Within DFT-r2SCAN, NaZnP [P4/nmm] is found to have a static dielectric constant ε0 of 15.7.

When LiYF4 (I41/a) is measured, the highest zone-centre phonon is 447 cm⁻¹ (Raman). Within DFT-r2SCAN, LiYF4 [I41/a] (remark: without LO-TO splitting) is found to have a maximum zone-center phonon frequency (no LO-TO splitting) of 473 1/cm.

Within Boltzmann equation in PET-MAD, on a structure that the potential relaxed and DFT didn't, zinc chromate(VI) [Cmcm, orthorhombic] (temperature: 300) is found to have an off-diagonal share of the lattice thermal conductivity at 300 K in an MLIP-based BTE calculation of 8 %, a τ_4ph⁻¹/τ_tot⁻¹ for heat-carrying phonons at T = 300 K (machine-learned potential, Boltzmann equation) of 8 % and a phonon mean free path at 50% cumulative lattice thermal conductivity at 300 K (BTE, machine-learning potential) of 15.4 nm.

Sr6PdPt [R-3] was studied in DFT-r2SCAN, where its mass density equals 3.98 g/cm^3, its energy relative to the most stable decomposition products equals 9 meV atom⁻¹, its cohesive energy Ec equals 3.03 eV atom⁻¹ and its density of states at the Fermi energy equals 0.67 per eV per atom.

Within DD-r2SCANH with spin-orbit coupling, zirconium titanium oxide (Zr3TiO8) [Fmm2, orthorhombic] is found to have a calculated band gap Eg of 5.62 eV.

Within DFT-r2SCAN, Li3LaSbP [P2/m, monoclinic] is found to have a calculated Kane energy EP of the lowest direct interband transition of 0.95 eV.

Measurements on YPt2 (Fd-3m) find a volume of 18.34 Å³/atom (diffraction). intermetallic YPt2 [Fd-3m, cubic] was studied in r2SCAN+rVV10, where its V/N equals 18.4 Å3/atom.

Within r2SCAN+rVV10, yttrium tin carbide (Y3SnC) [Pm-3m, cubic] is found to have a mass density of 5.71 g/cm^3, an energy relative to the most stable decomposition products of -38 meV atom⁻¹, a cohesive energy Ec of 5.65 eV atom⁻¹ and a density of states at the Fermi energy of 0.43 per eV per atom.